First-principles data

## AlLi2O4Rh (P2/m, No. 10)
hybrid DFT (HSE06) results
calculated Eg^dir: 3.643 eV
directional harmonic mean hole mass ⟨1/mh*⟩⁻¹: 2.025 mₑ
GH: 83.81 GPa
polycrystalline Young's modulus (Hill): 211.6 GPa
ν (Hill average): 0.263
longitudinal sound speed in the polycrystalline material: 7.234 km/s

## CdB2GeO6 (R-3)
DFT-PBEsol results
calculated Eg^dir: 3.799 eV

## α-Cl2Mg, [1-100]–[11-20] shear strain: +3.6%
SOGGA11-X results
calculated Eg^dir: 8.884 eV
expt.: unstrained Cl2Mg (R-3m): band gap 7.5 eV (estimated from Cl K X-ray emission and absorption spectra)

## LuMgNO (P4/mmm), on the lattice of LuFeNO
WC results
calculated Eg^dir: 0.873 eV

## two-layer pseudowollastonite (CaSiO3) (C2/c), +2% biaxial strain in the (001) plane
revPBE0 results
calculated Eg^dir: 7.448 eV

## As2BiCa3H3Zn3 (R3, No. 146)
hybrid DFT (HSE06) results
calculated Eg^dir: 2.139 eV

## Au2BaSe4Sn (I222, No. 23)
DFT (LDA) results
calculated Eg^dir: 0.751 eV

## CdMgO3Zn (P-3m1, No. 164)
hybrid DFT (HSE06) results
calculated Eg^dir: 2.685 eV

## HfO4Zr (Cmmm, No. 65)
DFT (LDA) results
calculated Eg^dir: 3.559 eV

## Cs2Pb2Se4Sr (C2/m, No. 12), -0.5% isotropic strain within the (001) plane
DFT (r2SCAN) results
calculated Eg^dir: 1.456 eV

## half-Heusler PtSbY
hybrid DFT (HSE06) results
calculated Eg^dir: 1.041 eV
expt.: band gap 0.16 eV (high-temperature resistivity)

## Mg5SSeTe3 (R3m, No. 160), +0.8% [0001] uniaxial strain
GW (G₀W₀@PBEsol) results
calculated Eg^dir: 2.760 eV

## B2Cl3I3 (Pm, No. 6), at a pressure of 1.5 GPa
evGW0@r2SCAN results
calculated Eg^dir: 5.535 eV

## BaMg2SeS2 (Immm), +3% uniaxial strain along [001], other dimensions held
optB88-vdW results
calculated Eg^dir: 1.799 eV

## K3Sc2AlSb3H3 (R3), on the lattice of Rb3Sc2AlSb3H3
hybrid DFT (HSE06) results
calculated Eg^dir: 2.225 eV

## Ga4InN5 (I-4, No. 82)
optB88-vdW results
calculated Eg^dir: 1.198 eV
expt.: Ga4InN5 (alloy, P63mc): band gap 2.66 eV (film, 45 nm, band-edge photoluminescence peak)

## GaInSe2 (P3m1, No. 156), at a pressure of 1.5 GPa
DD-PBE0 results
calculated Eg^dir: 1.196 eV

## GaO6ScW (P-31c, No. 163)
DFT (r2SCAN) results
calculated Eg^dir: 3.017 eV

## BeHgS3Zn (Imm2, No. 44), -0.75% isotropic strain within the (100) plane
WC results
calculated Eg^dir: 1.216 eV

## CsBiTe2 (R3m)
hybrid DFT (HSE06) results
calculated Eg^dir: 1.814 eV

## BN2Na2Rb (I4/mmm, No. 139)
hybrid DFT (HSE06) results
calculated Eg^dir: 3.664 eV

## LaZrSbO6 (P312)
vdW-DF-cx results
calculated Eg^dir: 2.871 eV

## Mg3BN3 (P4/mmm), -2.4% uniaxial strain along [001]
hybrid DFT (HSE06) results
calculated Eg^dir: 1.156 eV

## CdMgS2 (P3m1, No. 156), -2% [1-100] uniaxial strain
RS-DDH results
calculated Eg^dir: 3.304 eV